| Crystal | Space group | System | experiment | Theory | Remark | Result |
|---|---|---|---|---|---|---|
| β″-Al₃Mg | - | (221) surface | - | r2SCAN meta-GGA | - | surface energy 0.92 J/m2 |
| In8Ge6BPO28 | Cm | - | - | HSE06 hybrid DFT | - | computed band gap 3.62 eV |
| Co₆Bi₄O₁₉ | I23, no. 197 | - | - | r2SCAN meta-GGA | - | formation energy -1.11 eV/atom |
| Lu4Sc11O21 | P-1 | - | - | DFT (PBEsol) | - | formation energy -3.52 eV/atom |
| KSiH₃S | C2/m, no. 12 | - | - | HSE06 hybrid DFT | - | magnetic moment 0.00 μB/atom |
| TlBi4V5W4O32 | P1 | (001) surface | - | r2SCAN+rVV10 | - | semilocal ionisation energy 9.37 eV; semilocal electron affinity 8.02 eV |
| Nb₄Ir₄Sr₇NaO₂₄ | R3, no. 146 | - | - | r2SCAN meta-GGA | - | formation energy -2.54 eV/atom |
| Nb₂NaKTe₄ | Pnnm, no. 58 | - | - | r2SCAN+rVV10 | - | density 5.91 g/cm³; energy above competing phases 47 meV/atom; cohesive energy 3.97 eV/atom |
| AlInCu₂Se₃S | P1, no. 1 | - | - | r2SCAN+rVV10 | - | formation energy -0.67 eV/atom |
| Ti4C3Sb2 | P63/mmc | - | - | r2SCAN+rVV10 | - | volume 15.0 Å³/atom |
| Mo₂CsO₆ | Cmmm, no. 65 | (010) surface | - | r2SCAN meta-GGA | - | work function 1.01 eV |
| CoNi₂NaO₆ | I4₁/amd, no. 141 | - | - | r2SCAN+U+rVV10 | - | computed least direct gap 1.30 eV |
| Co₃Ni₂Te₈ | P-3m1, no. 164 | - | - | r2SCAN meta-GGA | - | volume 21.3 Å³/atom |
| Li₂TeO₄ | P2₁/c, no. 14 | - | - | G0W0 from r2SCAN (with r2SCAN's spin-orbit coupling added) | - | computed least direct gap by G0W0 with spin-orbit coupling 4.85 eV; computed excess of the least direct gap over the band gap by G0W0 with spin-orbit coupling 0.00 eV |
| NaSbTe₂ | P-3m1, no. 164 | - | NaSbTe2 (alloy, Fm-3m): band gap 0.47 eV | HSE06 hybrid DFT | - | computed least direct gap 1.40 eV; computed band gap with spin-orbit coupling 0.83 eV |
| SnTiB₂O₃N₂ | P312, no. 149 | (11-23) surface | - | r2SCAN meta-GGA | - | surface energy 1.29 J/m2 |
| Mo₂Nb₃KO₁₄ | R-3m, no. 166 | - | - | HSE06 hybrid DFT | - | formation energy -2.35 eV/atom |
| AuNi₁₂Mn₃ | P4/mmm, no. 123 | - | - | r2SCAN meta-GGA | - | computed band gap 0.00 eV |
| ThP2O7 | P212121 | (010) surface | - | r2SCAN meta-GGA | - | surface energy 0.61 J/m2 |
| HfZrN2 | I41/amd | - | - | r2SCAN meta-GGA | - | formation energy -1.91 eV/atom |
| GaInTeO₆ | P321, no. 150 | - | - | HSE06 hybrid DFT | - | computed band gap 3.04 eV |
| V₂Nb₂N₅ | I4₁/a, no. 88 | - | - | r2SCAN meta-GGA | - | largest atomic moment 0.79 μB; magnetisation 0.00 T; size of the spin polarisation at Fermi level 0.00 %; lead of parallel spins over the best other order -41 meV per magnetic atom |
| AgNb₃ | C2/m, no. 12 | (001) surface | - | the study of adsorption in HSE06 (starting from r2SCAN's structures) | on one of two sides that nearly tie | adsorption energy of O by HSE06 2.24 eV |
| Ni₈Si₁₆H | Imm2, no. 44 | no spin | - | r2SCAN meta-GGA | - | volume 12.8 Å³/atom |